When rutile tin dioxide(100) (thickness t = 9.7 Å) is calculated with HSE06, the ionization energy is 9.21 eV. When SnO2 (P42/mnm) is measured, the ionisation energy is 8.6 eV.
When a sheet of BN (space group P-6m2) (3 layers) is calculated with rev-vdW-DF2, the ionization energy is 5.96 eV.
We ran WC on the (010) surface of Ba2LaNbO6 (space group C2/m) (6.1 Å film) and found that its ionization energy is 4.40 eV.
We ran HSE06@PBE on a 2D form of β-gallium selenide (3-layer stack) and found that its ionization energy is 5.68 eV. As measured, GaSe (phase not stated) has an ionisation energy of 5.4 eV.
We ran PBE on the (100) surface plane of Sc<sub>2</sub>O<sub>3</sub> (scandium oxide) (space group C2/m, #12) (thickness t = 11.3 Å) and found that its ionization energy is 6.31 eV.
We ran PBEsol on 2H-indium arsenide(10-10) (thickness t = 7.5 Å) and found that its ionization energy is 4.93 eV. Experimentally, InAs (F-43m) has an ionisation energy of 5.31 eV (photothreshold).
We ran PBEsol+D3(BJ) on a 2D form of paraguanajuatite (bismuth selenide) (2-layer stack) and found that its ionization energy is 5.61 eV.
When InGaAlP<sub>3</sub>(010) (space group Imm2, #44) (thickness t = 7.9 Å) is calculated with BLYP+D3, the ionization energy is 4.94 eV.
We ran r2SCAN+D3(BJ) on a 2D form of Hf<sub>3</sub>SSe<sub>3</sub>Te<sub>2</sub> (space group Cm, #8) (layer count 1) and found that its ionization energy is 5.09 eV.
When a 2D form of MgSn<sub>3</sub>O<sub>4</sub> (space group I4mm, #107) (2-layer stack) is calculated with LDA (remark: doubtful), the ionization energy is 4.45 eV.
We ran PBEsol+D3 on a 2D form of Sn<sub>2</sub>GeSe<sub>6</sub> (space group P-31m, #162) (layer count 1) and found that its ionization energy is 5.71 eV.
When AlBNP(11-20) (space group P3m1, #156) (thickness t = 6.3 Å) is calculated with rev-vdW-DF2, the ionization energy is 5.56 eV.
We ran HSE06@PBE on a sheet of MoTe2 and found that its ionization energy is 4.97 eV.
We ran LDA on a 2D form of WMo<sub>2</sub>S<sub>6</sub> (space group Cm, #8) (2-layer stack) (remark: doubtful) and found that its ionization energy is 5.54 eV.
When a 2D form of In<sub>2</sub>SeS (space group P3m1, #156) (layer count 1) is calculated with PBE+D3(BJ) (remark: doubtful), the ionization energy is 6.29 eV.
We ran LAK on a sheet of 2H-WS2 (space group P63/mmc) (3 layers) and found that its ionization energy is 5.41 eV. Experimentally, WS2 (R3m) has an ionisation energy of 5.74 eV (film, 1 layer).
We ran PBEsol on CsNiCl3-type cesium cadmium bromide(10-10) (thickness t = 19.8 Å) and found that its ionization energy is 5.73 eV.
We ran LDA on In<sub>2</sub>Ga<sub>2</sub>As<sub>3</sub>Sb(11-20) (space group R3m, #160) (thickness t = 10.6 Å) and found that its ionization energy is 4.88 eV.
When a 2D form of SnZnSe<sub>2</sub> (space group R3m, #160) (3-layer stack) is calculated with LDA (remark: doubtful), the ionization energy is 4.38 eV.
When Cu<sub>2</sub>InAlO<sub>4</sub>(010) (space group C2/m, #12) (thickness t = 4.6 Å) is calculated with PBE, the ionization energy is 4.61 eV.
We ran LDA on a 2D form of PbFCl-type calcium hydride bromide (2-layer stack) and found that its ionization energy is 6.86 eV.
We ran LDA on a sheet of orthorhombic GeS (space group Pnma) (3 layers) and found that its ionization energy is 4.86 eV. Experimentally, GeS (orthorhombic layered, Pnma) has an ionisation energy of 5.74 eV (XPS).
When a sheet of WSSe (space group P3m1) (3 layers) is calculated with vdW-DF-cx (remark: doubtful), the ionization energy is 5.68 eV.
When Li<sub>2</sub>MgPb(0001) (space group P6<sub>3</sub>/mmc, #194) (thickness t = 4.3 Å) is calculated with PBEsol, the ionization energy is 2.82 eV.
We ran HSE06 on In<sub>2</sub>AlAs<sub>3</sub>(100) (space group Imm2, #44) (thickness t = 8.4 Å) and found that its ionization energy is 5.47 eV.
We ran LDA on a 2D form of GeSb<sub>2</sub>Te<sub>4</sub> (GST124) (space group R3m, #160) (layer count 1) (remark: doubtful) and found that its ionization energy is 5.38 eV.
When CdMnS<sub>2</sub>(100) (space group Pmn2<sub>1</sub>, #31) (thickness t = 6.1 Å) is calculated with PBE, the ionization energy is 4.88 eV.
When Si<sub>3</sub>GeSn<sub>2</sub>(100) (space group Imm2, #44) (8.2 Å thick hydrogen-passivated film) is calculated with PBEsol, the ionization energy is 4.42 eV.
When the (010) surface of CuGaSSe (space group Cc) (7.7 Å film) is calculated with PBE, the ionization energy is 5.23 eV.
We ran PW91 on SnGe<sub>2</sub>Te<sub>3</sub>(010) (space group Cm, #8) (thickness t = 4.3 Å) and found that its ionization energy is 4.37 eV.
We ran PBEsol on a neutral aluminum-on-chlorine antisite defect in a sheet of AlCl3 (aluminum trichloride) (32-atom cell) (remark: doubtful) and found that its ionization energy is 4.99 eV.
We ran LDA on Sn<sub>3</sub>SSe<sub>2</sub>(10-10) (space group P-3m1, #164) (thickness t = 14.4 Å) and found that its ionization energy is 4.73 eV.